DFT results

| Formula | Space group | Case | Theory | Remark | Result | experiment |
|---|---|---|---|---|---|---|
| AgZnVO₄ | I-4 | -0.8% isotropic strain within the (100) plane | HSE06 | - | cell length c 8.119 Å; ρ 4.392 g/cc; nearest-neighbor distance averaged over all atoms 1.834 Å; smallest first-neighbour distance of silver 2.385 Å; first-shell Ag bond distance (max.) 2.389 Å; out-of-plane strain ε⊥ for the (100) orientation 1.007 % | - |
| Mn₃Pt₂ | P4/mmm | -1% axial strain in the [100] direction | PBEsol | not the ground state; doubtful | cell length c 17.34 Å; ρ 13.60 g/cc; nearest-neighbor distance averaged over all atoms 2.606 Å; smallest first-neighbour distance of platinum 2.652 Å; first-shell Pt bond distance (max.) 2.806 Å; average lateral strain 0.297 % | - |
| C40 VSi2 | P6222 | +1% biaxial strain in the (11-20) plane | r2SCAN | - | cell length c 6.384 Å; ρ 4.668 g/cc; nearest-neighbor distance averaged over all atoms 2.491 Å; smallest first-neighbour distance of silicon 2.482 Å; first-shell Si bond distance (max.) 2.679 Å; out-of-plane strain ε⊥ for the (11-20) orientation -0.326 % | unstrained VSi2 (C40, P6222): density = 4.63 g/cm³; unstrained VSi2 (hexagonal, P6222): c = 6.359 Å |
| Ga₄AlP₃As₂ | R3m | +1.5% isotropic strain within the (10-10) plane | r2SCAN | - | cell length c 48.72 Å; ρ 4.191 g/cc; nearest-neighbor distance averaged over all atoms 2.396 Å; smallest first-neighbour distance of gallium 2.383 Å; first-shell Ga bond distance (max.) 2.479 Å; out-of-plane strain ε⊥ for the (10-10) orientation -0.817 % | - |
| Sr₂CuPdCl₈ | Fmmm | - | HSE06 | not the ground state; doubtful: two programs disagree under PBEsol | cell length c 12.63 Å | - |
| TiCrC | P4/nmm | - | r2SCAN | doubtful | cell length c 7.043 Å | - |
| CsClF6 | R-3 | - | PBEsol | - | cell length c 7.875 Å; ρ 3.309 g/cc; nearest-neighbor distance averaged over all atoms 1.964 Å | - |
| CdCN2 | R-3m | -1.5% uniaxial strain along [11-20] | r2SCAN | - | cell length c 14.59 Å; ρ 4.821 g/cc; nearest-neighbor distance averaged over all atoms 1.511 Å; smallest first-neighbour distance of carbon 1.227 Å; first-shell C bond distance (max.) 1.227 Å; average lateral strain 0.428 % | unstrained CdCN2 (R-3m): a = 3.532, c = 14.555 Å (diffraction) |
| delafossite CuGaO₂ | - | -0.5% isotropic strain within the (10-10) plane | HSE06 | - | cell length c 17.05 Å; ρ 6.287 g/cc; nearest-neighbor distance averaged over all atoms 1.880 Å; smallest first-neighbour distance of gallium 1.984 Å; first-shell Ga bond distance (max.) 1.994 Å; out-of-plane strain ε⊥ for the (10-10) orientation 0.378 % | unstrained CuGaO2 (R-3m): density = 6.034 g/cm³ (X-ray); unstrained CuGaO2 (delafossite, R-3m): a = 2.977, c = 17.171 Å |
| 3R-GaSe | - | +2% axial strain in the [1-100] direction | HSE06+D3 | - | cell length c 24.32 Å; ρ 4.899 g/cc; nearest-neighbor distance averaged over all atoms 2.455 Å; smallest first-neighbour distance of gallium 2.449 Å; first-shell Ga bond distance (max.) 2.477 Å; average lateral strain -0.766 % | unstrained GaSe (phase not stated): density = 5.03 g/cm³ (298 K); unstrained GaSe (γ, R3m): a = 3.755, c = 23.92 Å |
| Ga2AlPSb2 | P3m1 | +2% biaxial strain in the (10-10) plane | r2SCAN | - | cell length c 10.51 Å; ρ 4.541 g/cc; nearest-neighbor distance averaged over all atoms 2.524 Å; smallest first-neighbour distance of gallium 2.387 Å; first-shell Ga bond distance (max.) 2.699 Å; out-of-plane strain ε⊥ for the (10-10) orientation -1.159 % | - |
| In2P2S2Te5Se | P1 | +0.5% uniaxial strain along [010] | r2SCAN | doubtful: two programs disagree under PBEsol | cell length c 8.737 Å | - |
| SrCoF₆ | R-3m | +0.75% axial strain in the [1-100] direction | r2SCAN | - | cell length c 6.859 Å; ρ 4.282 g/cc; nearest-neighbor distance averaged over all atoms 1.945 Å; smallest first-neighbour distance of fluorine 1.845 Å; first-shell F bond distance (max.) 1.846 Å; average lateral strain -0.249 % | - |
| YPd₂Al₃ | P6/mmm | +1.5% isotropic strain within the (10-10) plane | r2SCAN | - | cell length c 4.267 Å; ρ 5.954 g/cc; nearest-neighbor distance averaged over all atoms 2.705 Å; smallest first-neighbour distance of aluminum 2.628 Å; first-shell Al bond distance (max.) 2.721 Å; out-of-plane strain ε⊥ for the (10-10) orientation -1.002 % | - |
| Sr₃CuAg₂As₃ | R32 | -2% isotropic strain within the (10-10) plane | r2SCAN | - | cell length c 12.84 Å; ρ 5.981 g/cc; nearest-neighbor distance averaged over all atoms 2.713 Å; smallest first-neighbour distance of arsenic 2.381 Å; first-shell As bond distance (max.) 2.604 Å; out-of-plane strain ε⊥ for the (10-10) orientation 1.049 % | - |
| K₂TlAsCl₆ | R3 | -0.8% isotropic strain within the (11-20) plane | HSE06 | - | cell length c 19.35 Å; ρ 2.956 g/cc; nearest-neighbor distance averaged over all atoms 2.690 Å; smallest first-neighbour distance of arsenic 2.496 Å; first-shell As bond distance (max.) 2.522 Å | - |